LDA predicts that half-Heusler TiNiSi (under biaxial strain of -3.6% in the (110) plane) has a computed band gap of 0.6 eV.
GGA-PBEsol gives NbMo2 (P-3m1, #164) (under biaxial strain of +1.2% in the (0001) plane) a computed band gap of 0.0 eV.
HSE06@PBE gives TaNb2AsO10 (Pm, #6) a computed band gap of 1.9 eV.
GLLB-SC predicts that ordered GeS0.5Se0.5 (P21/m, #11) (uniaxial strain ∥ [100]: -0.8%) has a computed band gap of 1.6 eV. Measurements on unstrained GeS0.5Se0.5 (alloy, Pnma) find a band gap of 1.28 eV (optical absorption).
revPBE predicts that AgCoAl (I4mm) has a computed band gap of 0.0 eV.
PW91 gives rubidium aluminate (RbAlO2) (Fd-3m, #227) a computed band gap of 3.4 eV.
GFN1-xTB (tight binding) predicts that ZrMoS4 (P-6m2) (+3% biaxial strain in the (0001) plane, other dimensions held) (remark: doubtful: it relaxed to a cell whose proportions differ from the given one's by over 8%) has a computed band gap of 0.3 eV.
HSE06@PBE predicts that ZrGe3O8 (C222) (+1% biaxial strain in the (001) plane, other dimensions held) has a computed band gap of 3.7 eV.
LDA predicts that Al3NPSb (P3m1) (+3% uniaxial strain along [11-20], other dimensions held) has a computed band gap of 0.0 eV.
B3LYP predicts that wurtzite ZnO (P63mc) (+3% biaxial strain in the (0001) plane) has a computed band gap of 2.9 eV. As measured, unstrained ZnO (wurtzite, P63mc) has a band gap of 3.37 eV (bulk).
r²SCAN gives Na3Ag3P2 (Pmmm, #47) a computed band gap of 0.0 eV.
PBE+D3(BJ) predicts that ordered W0.75Mo0.25S2 (P-6m2, #187) (6 GPa) has a computed band gap of 0.5 eV. Experiment gives W0.75Mo0.25S2 (alloy, P63/mmc) a band gap of 2.27 eV (1 layer, 300 K, scanning tunnelling spectroscopy).